First-principles data

PBEsol+U predicts that HfO2 [P42/nmc] has a cell volume per atom of 10.9 A^3/atom. In the lab, HfO2 (P21/c) shows a volume of 11.53 Å³/atom (diffraction).
GFN1-xTB (tight binding) gives In2PAs [Pmn21] a cell volume per atom of 27.2 A^3/atom.
MEAM (force field) predicts that hexagonal close-packed lithium metal has a cell volume per atom of 21.3 A^3/atom. Experimentally, it has a volume of 21.34 Å³/atom (78 K, diffraction).
PBE+D3(BJ) predicts that In2TeSe [R3m] has a cell volume per atom of 32.1 A^3/atom.
DFT (LDA) predicts that monoclinic Mn$_3$ZnF$_8$ [No. 10] has a cell volume per atom of 12.1 A^3/atom.
SevenNet-0+D3(BJ) (machine-learned potential) gives trigonal YInAlN$_3$ [No. 156] a cell volume per atom of 11.8 A^3/atom.
DFT (LDA) gives B3N2As [Imm2] a cell volume per atom of 7.9 A^3/atom.
PET-OMAD-S (machine-learned potential) gives chalcopyrite silver indium sulfide [No. 122] a cell volume per atom of 23.9 A^3/atom. Experimentally, it has a volume of 24.16 Å³/atom (diffraction).
rigid-ion Morse (force field) predicts that LiNbO3-type magnesium metasilicate has a cell volume per atom of 8.9 A^3/atom. Measurements on MgSiO3 (Pbca) find a volume of 10.43 Å³/atom (diffraction).
DFT-PBEsol gives luzonite-type In$_3$GaAs$_4$ [No. 215] a cell volume per atom of 26.8 A^3/atom.
DFT-PBEsol predicts that rhombohedral ScIn$_3$O$_6$ [No. 146] has a cell volume per atom of 12.5 A^3/atom.
DFT-r2SCAN predicts that zinc-blende magnesium selenide has a cell volume per atom of 26.2 A^3/atom.
DFT-PBEsol gives trigonal AuInTe$_2$ [No. 156] a cell volume per atom of 32.7 A^3/atom.
MACE-MPA-0+D3(BJ) (machine-learned potential) predicts that claudetite (As2O3) [P21/c] has a cell volume per atom of 16.5 A^3/atom. In the lab, it shows a volume of 16.25 Å³/atom (100 K, diffraction).
MACE-MPA-0 (machine-learned potential) predicts that monoclinic Co$_6$Ni$_2$SiGe$_3$ [No. 6] has a cell volume per atom of 11.4 A^3/atom.
MACE-MPA-0 (machine-learned potential) predicts that hexagonal LuThAl$_6$ [No. 187] has a cell volume per atom of 20.3 A^3/atom.
DFT-PBE gives rhombohedral GdInN$_2$ [No. 166] a cell volume per atom of 14.2 A^3/atom.
MACE-MPA-0 (machine-learned potential) gives orthorhombic Fe$_2$CoNi [No. 47] a cell volume per atom of 11.5 A^3/atom.
PBE+D3(BJ) predicts that BiSbTe3 [R3m] has a cell volume per atom of 32.3 A^3/atom.
DFT-PBEsol gives trigonal TiSiC$_2$ [No. 156] a cell volume per atom of 11.5 A^3/atom.
MACE-MPA-0 (machine-learned potential) predicts that orthorhombic MoMn [No. 65] has a cell volume per atom of 13.7 A^3/atom.
DFT-r2SCAN gives Pb3Sn2Se4S [Cm] a cell volume per atom of 28.4 A^3/atom.
LAK predicts that hexagonal Zr$_6$FeS$_2$ [No. 189] has a cell volume per atom of 19.1 A^3/atom.
SevenNet-l3i5+D3(BJ) (machine-learned potential) predicts that tetragonal Hf$_2$GeSiO$_8$ [No. 82] has a cell volume per atom of 10.1 A^3/atom.
DFT-PBEsol gives monoclinic InScO$_3$ [No. 12] a cell volume per atom of 12.6 A^3/atom.
rev-vdW-DF2 gives trigonal Sc$_2$Ge$_2$Se$_5$ [No. 164] a cell volume per atom of 23.5 A^3/atom.
DFT-PBEsol predicts that rhombohedral ScIn$_2$GaO$_6$ [No. 146] has a cell volume per atom of 11.9 A^3/atom.
MACE-MPA-0 (machine-learned potential) gives MgZnO2 [R-3m] a cell volume per atom of 9.9 A^3/atom.
DFT-PBEsol gives PbSn2O3 [P21/m] a cell volume per atom of 18.2 A^3/atom.
DFT-PBE predicts that tetragonal PbCaZrTiO$_6$ [No. 82] has a cell volume per atom of 12.9 A^3/atom.
DFT-PBE gives YCuCoP2 [I-4m2] a cell volume per atom of 14.5 A^3/atom.
non-SCC DFTB (tight binding) predicts that SiC [P63/mmc] has a cell volume per atom of 11.5 A^3/atom. Experiment gives SiC (51-layer polytype, R3m) a volume of 10.34 Å³/atom (diffraction).